With r2SCAN, we obtain for a ZrTaW2C4(001) slab in P21/m (9.0 Å slab) a mean distance to the closest neighbouring atom of 2.127 Å, a film thickness (nucleus to nucleus) of 6.810 Å and a minimum interatomic distance of 1.998 Å. With r2SCAN, we obtain for a neutral Rh-on-W antisite (site 3 of 3) in W3Rh5 in Amm2 (32-atom cell, Rh-rich) a formation energy E_f of -0.6 eV. Calculations on N substituting for C in Si2C in I41/amd (1 in 10) with GFN1-xTB (tight binding) yield a near-Fermi-level density of states (DOS, window half-width ≈ 0.4 eV) of 0.134 states/eV per atom. Calculations on neutral Va_In (next to 4 In, 7 Mg and 1 Zn) in Mg4ZnIn5 in P-1 (supercell size: 30 atoms, reference: pure elements) with PET-MAD-S 1.6 (machine-learned potential) yield a formation energy E_f of 0.7 eV. With MS-B86bl, we obtain for a neutral Cu-on-Zn antisite in AuCu2Zn in P4/mmm (32-atom cell) a near-Fermi-level density of states (DOS, window half-width ≈ 0.4 eV) of 0.300 states/eV per atom. Calculations on neutral O_i in AgIn4AlSe8 in P-42m (supercell size: 28 atoms, reference: pure elements) with PBEsol yield a formation energy E_f of -1.2 eV. Calculations on a HfSeTe(100) slab in F-43m (9.7 Å slab) with HSE06 yield a CBM depth below vacuum of 4.9 eV. Calculations on a WRu2Ga(110) slab in P4/mmm (4.2 Å slab) with PBEsol yield an E_surf of 2.5 J m⁻². With PBEsol+D3(BJ), we obtain for the (11-20) surface of Na3LaCl6 in R-3 (10.5 Å film) a CBM depth below vacuum of 2.9 eV. Calculations on Sr3Y2Pt4 in C2/m with PET-OMAD-S (machine-learned potential) yield an elastic-constant Debye temperature TD of 179.2 K. With HSE06, we obtain for a Cs2AgCuBr6(100) slab in I4/mmm (11.1 Å slab) a theoretical band gap Eg of 1.0 eV. Calculations on a LaRh2NiGa4(10-10) slab in R-3m (3.6 Å slab) with r2SCAN yield an E_surf of 1.4 J m⁻². With r2SCAN, we obtain for a neutral Al interstitial in La2AlSi in Amm2 (48-atom cell) a maximum displacement of a host atom from its unrelaxed position of 1.512 Å. With HSE06, we obtain for the (10-11) surface of Ti2Ta in P6/mmm (6.8 Å film) (remark: doubtful: it includes the strain energy of another functional's geometry) an E_surf of 2.4 J m⁻². Calculations on Sc8Si3Te4Se in R-3m with r2SCAN+SOC yield a near-Fermi-level density of states (DOS, window half-width ≈ 0.4 eV) of 0.332 states/eV per atom. With PBEsol, we obtain for the (100) surface of Hf2Zr3Rh3 in Immm (8.5 Å film) a WF of 3.9 eV. With LDA, we obtain for the (10-10) surface of BaPdO3 in P63mc (9.8 Å film) (remark: doubtful: it includes the strain energy of another functional's geometry) an E_surf of 0.7 J m⁻². Calculations on Ti2VFe in P4/mmm with HSE06 yield a theoretical band gap Eg of 0.0 eV. Calculations on Pb substituting for Al in PtPd2Al in Fmmm (1 in 8) with r2SCAN+rVV10 (remark: doubtful: it includes the strain energy of another functional's geometry) yield a substitution energy of 2.0 eV. Calculations on SrPt2GaGe in P4/nmm with HSE06 yield a near-Fermi-level density of states (DOS, window half-width ≈ 0.2 eV) of 0.449 states/eV per atom. Calculations on an Au6CuIn2(001) slab in P42/mnm (4.0 Å slab) with HSE06 (remark: doubtful: it includes the strain energy of another functional's geometry) yield an E_surf of 0.9 J m⁻². Calculations on a Sr2CN2F2(11-20) slab in P-3m1 (4.0 Å slab) with GAM (remark: doubtful: it includes the strain energy of another functional's geometry) yield an E_surf of 0.5 J m⁻². Calculations on Mn substituting for Mo in ZnMoO4 in P2/c (1 in 4) with PBEsol (remark: doubtful) yield a theoretical maximum gap around the Fermi energy of 0.593 eV. Experimentally, undoped ZnMoO4 (P2/c) has a band gap of 3.17 eV (powder, diffuse reflectance). Calculations on Cd4HgSe5 in R3m with PBEsol yield a lowest optical-branch frequency at the BZ center (negative for an imaginary mode) of 19.96 1/cm.